Simulation summary

PET-MAD-S 1.6 (machine-learned potential) run on triclinic Ag₂HPS₄ (#1) finished: B_0 = 24 GPa
GGA-PBEsol run on InGa3PSb3 (P3m1) finished: atomic volume = 27.8 A^3/atom
vdW-DF3-opt2 run on tetragonal calcium lanthanum platinum oxide (CaLa₂PtO) (#123) finished: DOS near E_F (about ±0.2 eV) = 0.740 states/eV per atom
r²SCAN+D3(BJ) run on MgZn2Se3 (P-4m2) finished: heat of formation = -1.03 eV/atom
GGA-PBEsol run on CaRh2ZnSi (I4mm), at 5 GPa finished: atomic volume = 16.3 A^3/atom
PET-MAD-S 1.6 (machine-learned potential) run on hexagonal Hf-Au-Al compound HfAuAl (#194) (remark: without LO-TO splitting) finished: highest Γ-point phonon frequency = 333 cm-1
GGA-PBEsol run on trigonal silver fulminate (AgNCO), under 8 GPa finished: minimum optical phonon frequency ω_min at the Γ point (imaginary modes negative) = 10.98 cm-1, average high-frequency dielectric constant = 4.710, directionally averaged long-wavelength refractive index = 2.170, refractive index difference n_e − n_o = 0.550
DFT-LDA run on orthorhombic tin silicide (SnSi₃) (#59), (010) plane strained biaxially by -1.5% finished: atomic volume = 22.4 A^3/atom
BEEF-vdW run on In5As2Sb3 (R3m), +1.5% biaxial strain in the (11-20) plane finished: energy difference ΔE with respect to the unstrained lattice = 3.302 meV per atom, ⟨σ_∥⟩ (tension positive) = 1.037 GPa
DFT-LDA run on alpha-VIr (Cmmm), +2.4% uniaxial strain along [010] finished: atomic volume = 13.2 A^3/atom [measured: unstrained VIr (Cmmm): volume 13.67 Å³/atom (diffraction)]
HISS run on Ga4AlP5 (I-4) finished: minimum optical phonon frequency ω_min at the Γ point (imaginary modes negative) = 127.5 cm-1
r2SCAN meta-GGA run on ZrAl3-type Pd3In (I4/mmm), -2% biaxial strain in the (100) plane (remark: doubtful: the average over energy may be far from the value at the Fermi level itself, and can even change the other way) finished: DOS near E_F (about ±0.2 eV) = 0.300 states/eV per atom
r2SCAN meta-GGA run on tetragonal silver gold zinc chloride (AgAuZnCl₄) (#82) finished: average high-frequency dielectric constant = 3.440, directionally averaged long-wavelength refractive index = 1.855
PET-OMat-S+D3(BJ) (machine-learned potential) run on rhombohedral MgGeN₂ (#166), (10-10) plane strained biaxially by -3% finished: energy difference ΔE with respect to the unstrained lattice = 25.27 meV per atom, ⟨σ_∥⟩ (tension positive) = -15.45 GPa
GGA-PBEsol run on rhombohedral Ba-Ga-Al compound Ba₂GaAl (#160) (remark: doubtful) finished: ρ(300 K) = 79.3 uOhm cm
DFT-LDA run on triclinic YInNa₂IBr₅ (#1) finished: atomic volume = 31.6 A^3/atom
PET-OMAD-S (machine-learned potential) run on Li3YSb2 (P-3m1) finished: heat of formation = -0.86 eV/atom
SCAN run on orthorhombic barium palladium arsenide (Ba₃PdAs₄) (#71) finished: DOS near E_F (about ±0.2 eV) = 0.228 states/eV per atom
PET-OMAD-S (machine-learned potential) run on rammelsbergite (NiAs₂) (#58) finished: atomic volume = 16.1 A^3/atom [measured: volume 16.29 Å³/atom (diffraction)]
Stillinger-Weber (force field) run on tetragonal mercury zinc telluride (HgZn₄Te₅) (#82) finished: Voigt–Reuss–Hill shear modulus = 18.93 GPa, aggregate Young's modulus Y (VRH) = 50.49 GPa, elastic constant C11 = 73.25 GPa, elastic constant C12 = 37.99 GPa, elastic constant C13 = 40.47 GPa, elastic constant C33 = 70.89 GPa
PET-MAD-S 1.6 (machine-learned potential) run on tetragonal Ba-Hg-Ga-Al compound BaHgGa₂Al (#119), at the lattice parameters of BaZnGa₂Al (remark: without LO-TO splitting) finished: highest Γ-point phonon frequency = 245 cm-1
PET-OMat-S (machine-learned potential) run on cubic Ce-Au-Mg compound CeAu₂Mg (#225) finished: atomic volume = 22.0 A^3/atom
PET-MAD-S 1.6 (machine-learned potential) run on rhombohedral cesium gold hydride (CsAuH₂) (#166) (remark: doubtful: it relaxed to a cell whose proportions differ from the given one's by over 8%) finished: atomic volume = 27.3 A^3/atom
DFT-LDA run on tetragonal Zr-Ga-Al compound ZrGaAl₂ (#139) finished: heat of formation = -0.54 eV/atom